DFT results

r2SCAN+D3(BJ) run on trigonal ZrPt₂S₂Se₄ (P3m1) finished: atomic volume = 21.8 Å3/atom
DFT-r2SCAN run on tetragonal Mg₂ZrNi₄Ge (P4/mmm) finished: atomic volume = 13.9 Å3/atom
DFT (LDA) run on tetragonal Tl₂SCl₄Br₂ (I4/mmm) finished: atomic volume = 24.1 Å3/atom
PET-OMat-S (machine-learned potential) run on Ag2Cu4Au3Sn3 (P3m1) finished: atomic volume = 17.7 Å3/atom
rev-vdW-DF2 run on triclinic LiYI₄ (P1̄) finished: atomic volume = 36.6 Å3/atom
DFT-HSE06 run on tetragonal Mg₂BeZn₂Te₅ (I4̄m2), uniaxial strain ε = -0.8% along [110] (remark: doubtful: the cell may not be fully relaxed) finished: atomic volume = 29.2 Å3/atom
DFT-r2SCAN run on monoclinic V₂Au (C2/m) finished: atomic volume = 14.6 Å3/atom
GAM run on orthorhombic KCaTa₂O₆ (Cmmm) finished: atomic volume = 13.0 Å3/atom
DFT-HSE06 run on BeHg3STe3 (Amm2) finished: atomic volume = 29.4 Å3/atom
PET-MAD-S 1.6 (machine-learned potential) run on InGa4AlSb6 (Pmm2) finished: atomic volume = 30.0 Å3/atom
DFT-r2SCAN run on tetragonal WGa (I4₁/amd) finished: atomic volume = 15.2 Å3/atom
r2SCAN+D3(BJ) run on triclinic C₅H₃BrN₂O₂ (P1), at a pressure of 4 GPa finished: atomic volume = 9.9 Å3/atom
DFT-PBEsol run on rhombohedral NbW₂Mo₃Co₇ (R3m) finished: atomic volume = 12.5 Å3/atom
rVV10 run on cubic Ge₃Cl₈ (F4̄3c), at a pressure of 6 GPa finished: atomic volume = 23.2 Å3/atom
SevenNet-0 (machine-learned potential) run on tetragonal MnRu₅Si₄ (P4/mmm) (remark: not the ground state) finished: atomic volume = 12.7 Å3/atom
DFT-PBEsol run on rhombohedral KNbO3 (R3m), -1.5% biaxial strain in the (11-20) plane finished: atomic volume = 12.6 Å3/atom [measured: unstrained KNbO3 (P4mm): volume 12.98 Å³/atom (diffraction)]
BEEF-vdW run on cubic molybdenum (Fd3̄m) finished: atomic volume = 16.5 Å3/atom [measured: Mo (Im-3m): volume 15.57 Å³/atom (diffraction)]
DFT-PBEsol run on tetragonal WTa₅Ag₂ (P4̄m2) finished: atomic volume = 17.1 Å3/atom
rev-vdW-DF2 run on TiPtTe4 (P2/m), at 1 GPa finished: atomic volume = 26.0 Å3/atom
PET-OMAD-S+D3(BJ) (machine-learned potential) run on orthorhombic GaB₃N₄ (Imm2), at a pressure of 4 GPa finished: atomic volume = 9.4 Å3/atom
SevenNet-0 (machine-learned potential) run on NaFeF3 (Cmcm), -1% uniaxial strain along [010] finished: atomic volume = 12.4 Å3/atom [measured: unstrained NaFeF3 (Cmcm): volume 11.95 Å³/atom (300 K, diffraction)]
rev-vdW-DF2 run on TiPt2Se6 (C2/m) finished: atomic volume = 22.0 Å3/atom
PET-OMat-S (machine-learned potential) run on trigonal Ga₆NP₅ (P3m1), (0001) in-plane biaxial strain of -0.5% finished: atomic volume = 19.2 Å3/atom
HISS run on Y5O7 (C2/m), +4.5% uniaxial strain along [010] finished: atomic volume = 13.8 Å3/atom